First-principles data

[DFT (r2SCAN)] Ag2CaGa (Pnma), (301) surface: γ_surf = 0.90 J m⁻²
[r2SCAN+rVV10] IrGeAs (Pmn21): ρ = 11.13 g/cm3, energy above the lowest-energy combination of other phases = 2 meV atom⁻¹, cohesive energy per atom = 5.32 eV/atom
[hybrid DFT (HSE06)] As4BeGe2Zn (I-42m): cell volume per atom = 21.1 Å³/atom
[r2SCANh] BaGe3O9Sn (P-6c2) (remark: without LO-TO splitting): highest Γ-point phonon frequency = 935 cm^-1; vs lab value: highest zone-centre phonon 904 cm⁻¹ (powder, Raman)
[r2SCAN+rVV10] Cs6S4Si (P63mc): ΔEf = -1.10 eV/atom
[DFT (r2SCAN)] Ca3IrSi3 (Cmcm): second-highest principal plasma energy divided by the highest = 0.54, planar-surface αs = 54 %, visible light transmittance of a film 10 nm thick = 31 %, plasmonic quality factor −ε1/ε2 at 633 nm = 0.00, reflectivity at 633 nm = 44 %, difference in reflectivity between polarization directions at a wavelength of 633 nm = 16 points
[DFT (r2SCAN)] HfPTi2 (Cmcm): cell volume per atom = 16.6 Å³/atom
[DFT-PBEsol] P2Pd7Zn (I4/mmm): bulk resistivity at room temperature = 15.5 uOhm cm